Computed values

1. C7H9CoNO7 (space group P-1): r2SCAN+U+rVV10 hole mass within layers 2.0 m_e, hole density of states mass 3.1 m_e, effective density of valence states at 300 K 1.3e+20 per cm³, distance to the next valence band of its spin 0.00 eV, distance to the valence top of the other spin 0.12 eV
2. MoTa4S8 (space group P6_3/mmc): DFT (r2SCAN) nearest neighbours (Ta–S) 2.45 Å, nearest neighbours (Mo–S) 2.47 Å
3. SrGe2P2 (space group P42mc): DFT (r2SCAN) mean electron mass 0.42 m_e
4. Na2SeO4 (space group Cmcm): hybrid DFT (HSE06) calculated band gap 5.57 eV
5. In3CuSc12 (space group P4/mmm): DFT (r2SCAN) plasma frequency 1.92 eV, rms Fermi velocity 2.10 ×10⁵ m/s, resistivity times mean free path 31.4 ×10⁻¹⁶ Ω m², lowest plasma frequency 1.86 eV, highest plasma frequency 1.95 eV, resistivity times mean free path along best axis 30.3 ×10⁻¹⁶ Ω m²
6. SrSi (space group Immm): DFT (r2SCAN) energy of formation -0.50 eV/atom; vs measured: SrSi (Cmcm): formation enthalpy = -103.4 kJ/mol (powder, 298 K, Knudsen effusion mass spectrometry and weight loss)
7. Al2Cu2PdNiTi2 (space group P-4m2): DFT (r2SCAN) permittivity at 633 nm (ε1) 3.7, permittivity at 633 nm (ε2) 15
8. Co2YP2 (space group P4/nmm): DFT (r2SCAN) absorption of a small sphere in water (400 to 700 nm) 16 μm²/μm³, absorption of a small sphere in water (700 to 1350 nm) 7.9 μm²/μm³
9. AlAgPd2 (space group P4/mmm): DFT (r2SCAN) resistivity times mean free path along worst axis 12.1 ×10⁻¹⁶ Ω m²
10. Pd2Ba3Ge4 (space group C2/m): DFT (r2SCAN) bulk modulus 54 GPa
11. BeRb2Cl4 (space group P2_1/m): r2SCAN+rVV10 volume 27.2 Å³/atom
12. Al5AuFe4 (space group P4/mmm): DFT (r2SCAN) bulk modulus 124 GPa